| compound | symmetry | system | experiment | theory | remark | result |
|---|---|---|---|---|---|---|
| CoNiGeSi | P21/m | (010) surface, 4.9 Å film | - | DFT-PBE | - | density of states within about 0.2 eV of the Fermi level 0.656 states/eV per atom |
| MgCuAl2 | Cmcm | (001) surface, 3.6 Å film | - | DFT-PBEsol | - | density of states within about 0.2 eV of the Fermi level 0.806 states/eV per atom |
| tetragonal Cu₂Zn | I4/mmm | (100) surface plane, slab thickness = 6.6 Å | - | WC | - | calculated band gap 0.00 eV |
| Pd3Pt2NiSiGe2 | Pm | - | - | DFT (LDA) | - | density of states within about 0.4 eV of the Fermi level 0.261 states/eV per atom |
| tetragonal MgO₄Zn₃ | I4̄2m | neutral Mg-on-Zn antisite defect (site 1 of 2), 32-atom supercell | - | DFT-PBE | - | mean outward shift of the defect site's first shell of neighbours -0.022 Å; largest shift of a host atom 0.022 Å |
| rhombohedral CdSSeZn | R3m | - | Cd0.5Zn0.5S0.5Se0.5 (wurtzite, P63mc): band gap 2.43 eV (film, 300 K, optical transmission) | DFT-PBEsol | - | calculated smallest direct gap 1.073 eV |
| CuAgIn2S4 | P-4m2 | neutral In-on-Cu antisite, 32-atom cell, from the pure elements | - | DFT-PBEsol | doubtful | defect formation energy 1.60 eV |
| cubic Al₄NP₃ | P4̄3m | - | - | DFT-PBE | doubtful | mean electron mass 0.22 electron masses |
| monoclinic LuO₇ScSi₂ | C2 | P substitutional on O (site 3 of 4), 1 out of 21 | - | r2SCAN+rVV10 | doubtful: it includes the strain energy of another functional's geometry | substitution energy 7.56 eV |
| WMoS2Se2 | Pm | As substituting for Se (site 1 of 4), 1 in 8 | - | MACE-MPA-0+D3(BJ) (machine-learned potential) | - | substitution energy 1.11 eV |
| rhombohedral BiFeO₃ | - | neutral vacant Fe site, 30-atom host supercell, chemical potentials taken from the elemental phases | - | DFT-PBE | - | defect formation energy 2.97 eV |
| rhombohedral AgBrGaN | R3m | (112̄0) surface plane, slab thickness = 6.6 Å | - | DFT-PBEsol | - | electron affinity 4.87 eV |
| c-Si | - | (001) surface plane, 16.3 Å film with H-terminated surfaces | - | PET-OMat-S (machine-learned potential) | - | surface energy relative to the bulk and H2 molecules 0.384 J/m² |
| powellite (CaMoO₄) | - | (001) surface plane, slab thickness = 11.3 Å | - | MACE-MPA-0 (machine-learned potential) | - | surface energy 0.48 J/m² |
| trigonal HfSe₄Ti | P3̄m1 | - | - | rev-vdW-DF2 | - | lattice constant a 3.634 Å |
| tetragonal AgGeZr | I4/mmm | (001) surface plane, slab thickness = 14.3 Å | - | MACE-MPA-0 (machine-learned potential) | - | surface energy 1.42 J/m² |
| tetragonal Ga₂MoO₆ | P4₂/mnm | Si substitutional on Ga, 1 out of 8 | - | DFT-PBE | - | lattice constant a 4.597 Å; lattice constant c 8.936 Å; mean distance from the doped site to its 6 nearest neighbours 1.835 Å; change in volume per atom -2.037 % |
| hexagonal CSi | P6̄m2 | sheet, N = 3 layers | CSi (phase not stated): electron affinity 4 eV | DFT-HSE06 | - | electron affinity 2.52 eV |
| tetragonal Al₂N₅Sc₃ | I4/mmm | - | - | r2SCANh | - | calculated band gap 1.32 eV |
| orthorhombic CSi₁₀Sn | C222 | - | - | GFN1-xTB (tight binding) | - | volume 20.2 Å³ per atom |
| Hf7ZrC8 | C2/m | - | - | PET-OMat-S (machine-learned potential) | - | bulk modulus 232 GPa |
| cubic diamond (C) | - | (110) surface plane, 8.8 Å film with H-terminated surfaces | - | DFT-PBEsol | - | electron affinity 0.99 eV |
| trigonal Ge₂SeSnTe₂ | P3m1 | (010) surface plane, slab thickness = 6.3 Å | - | DFT-PBE | - | electron affinity 4.23 eV |
| orthorhombic Co₂LaNi₂Zn | Ama2 | - | - | DFT-PBE | doubtful: it includes the strain energy of another functional's geometry | energy of mixing from LaNi4Zn and LaCo4Zn in the P-6m2 structure 24.97 meV/atom |
| orthorhombic AlGaIn₃N₈Y₃ | C222 | - | - | revTPSS | doubtful: it includes the strain energy of another functional's geometry | energy of mixing from Y3In4AlN8 and Y3Ga4AlN8 in the C222 structure 25.42 meV/atom |
| CuHf2Sb3 | P-4m2 | neutral Sb vacancy (8-fold site), 24-atom cell, from the pure elements | - | DFT-PBE | - | defect formation energy 3.03 eV |
| trigonal MoN₂W | P3m1 | (112̄0) surface plane, slab thickness = 4.4 Å | - | DFT-PBEsol | - | mean distance to the nearest neighbour 1.956 Å; distance between the film's outermost nuclei 3.164 Å; shortest distance between two atoms 1.917 Å |
| Zr3Ag3Sn2 | P4mm | - | - | DFT (LDA) | - | energy of formation -0.30 eV per atom |
| Ga3P2As | P3m1 | (11-20) surface, 5.8 Å film | - | DFT-PBE | - | calculated band gap 0.27 eV |
| monoclinic GeNiPtSi | P2₁/m | - | - | PET-OMat-S (machine-learned potential) | - | energy of formation -0.47 eV per atom |
| CsRbTl2Bi4O8 | C2 | - | - | DFT-PBEsol | doubtful: it includes the strain energy of another functional's geometry | energy of formation -1.17 eV per atom |
| In2GeSiO7 | Cm | - | - | DFT-PBE | - | calculated widest gap near the Fermi level 2.565 eV; calculated gap between filled and empty levels 2.565 eV |